Simulation summary

With HSE06@PBE, we obtain for tetragonal Au₄LaCsO₈ (I4̄, tetragonal) a theoretical band gap of 2.9 eV.
With MS2, we obtain for rhombohedral V₂Hf₃N₅ (R3̄m, rhombohedral) ((0001) biaxial strain, ε = +2%) a theoretical band gap of 0.0 eV.
Calculations on orthorhombic NbTiSi₄ (F222, orthorhombic) ((001) biaxial strain, ε = -2.25%) with PBEsol yield a theoretical band gap of 0.0 eV.
Calculations on a 2D slab of Bi₂BrICl₄ (biaxially strained in plane by +1.5%) with PBE yield a theoretical band gap of 3.0 eV.
With rSCAN, we obtain for tetragonal TaO₂F (P4/mmm, tetragonal) a theoretical band gap of 2.0 eV. Experimentally, TaO2F (perovskite-type with empty A site, Pm-3m) has a band gap of 4.1 eV (powder, diffuse reflectance).
Calculations on monoclinic Ta₃HfC₄ (C2/m, monoclinic) ((100) biaxial strain, ε = -1%) with r²SCAN yield a theoretical band gap of 0.0 eV.
With PBE, we obtain for tetragonal CoRuMo₂ (P4/mmm, tetragonal) a theoretical band gap of 0.0 eV.
Calculations on tetragonal Sn₅CuO₆ (P4mm, tetragonal) ((001) biaxial strain, ε = -2.4%) with LDA yield a theoretical band gap of 0.0 eV.